Calculations on Li₂MgSiO₄ (Pc) with HSE06 yield a computed minimum direct band gap of 7.04 eV.
With r2SCAN+rVV10, we obtain for CuBrCl₅ (P-1) a computed minimum direct band gap of 1.30 eV.
Calculations on CsLiHgCl₄ (cesium lithium mercury chloride) (I222) with HSEsol yield a computed minimum direct band gap of 4.51 eV, a crystallographic density Dx of 3.56 g/cm3 and an energy relative to competing phases of 20 meV/atom.
Calculations on RbLi₂ScSb₂ (rubidium lithium scandium antimonide) (P-3m1) with HSE06 yield a computed minimum direct band gap of 1.10 eV.
Calculations on BaCaO2 (P63/mmc) with HSEsol yield a computed minimum direct band gap of 4.48 eV, a crystallographic density Dx of 5.31 g/cm3 and an energy relative to competing phases of 67 meV/atom.
Calculations on AlVO₄ (aluminum vanadium oxide) (Cmcm) (no spin) with r²SCAN yield a computed minimum direct band gap of 3.54 eV.
Calculations on Li6SrON2 (R3m) with HSE06 yield a computed minimum direct band gap of 3.40 eV.
Calculations on Sr₂LuTa₃O₁₁ (strontium lutetium tantalum oxide) (R-3c) with HSE06 yield a computed minimum direct band gap of 5.66 eV, a computed Eg (with SOC) of 5.46 eV, a crystallographic density Dx of 8.28 g/cm3 and an energy relative to competing phases of 34 meV/atom.
Calculations on HfSnO₃ (hafnium tin oxide) (R-3c) with r2SCAN+rVV10 yield a computed minimum direct band gap of 2.33 eV.
Calculations on Ra₂WMoO₆ (radium tungsten molybdenum oxide) (I4/mmm) with r2SCAN+U yield a computed minimum direct band gap of 1.17 eV.
Calculations on AgLa₂MnO₆ (silver lanthanum manganese oxide) (P2₁/c) with PBE yield a computed minimum direct band gap of 0.19 eV.
With HSE06, we obtain for Rb2O2 (P62) a computed minimum direct band gap of 1.99 eV.
Calculations on NaFe₂O₃ (sodium iron oxide) (P2) with r2SCAN+U yield a computed minimum direct band gap of 1.02 eV.
Calculations on CoCl₂ (cobalt chloride) (Cmce) with HSE06 yield a computed minimum direct band gap of 4.19 eV. As measured, CoCl2 (R-3m) has an optical gap of 3.35 eV (single crystal, charge-transfer absorption edge).
With HSE06, we obtain for Li₂MgGeS₄ (I-4) a computed minimum direct band gap of 4.17 eV.
Calculations on LuAcWO₆ (lutetium actinium tungsten oxide) (P6₃22) with HSE06 yield a computed minimum direct band gap of 4.66 eV.
With HSE06, we obtain for Cs4Si5P4S6 (I-4) a computed minimum direct band gap of 2.46 eV.
With HSE06, we obtain for KLi3Zr2Br12 (C2) a computed minimum direct band gap of 3.95 eV.
With HSE06, we obtain for SrMgSi (strontium magnesium silicide) (Pnma) a computed minimum direct band gap of 0.40 eV.
Calculations on AcBr₃ (actinium bromide) (P6₃/mmc) with HSE06 yield a computed minimum direct band gap of 3.86 eV.
With r2SCANh, we obtain for Pb2InTaO6 (R3) a computed minimum direct band gap of 4.04 eV, a computed Eg (with SOC) of 3.77 eV, a crystallographic density Dx of 9.71 g/cm3 and an energy relative to competing phases of 35 meV/atom.
Calculations on CaMnF₄ (calcium manganese fluoride) (I4₁/amd) with HSE06 yield a computed minimum direct band gap of 6.48 eV.
Calculations on Li₃PS₄ (P-43m) with HSE06 yield a computed minimum direct band gap of 4.33 eV, a crystallographic density Dx of 1.39 g/cm3 and an energy relative to competing phases of -49 meV/atom.
Calculations on Ca3YSb3 (Cc) with r2SCAN+rVV10 yield a computed minimum direct band gap of 0.97 eV.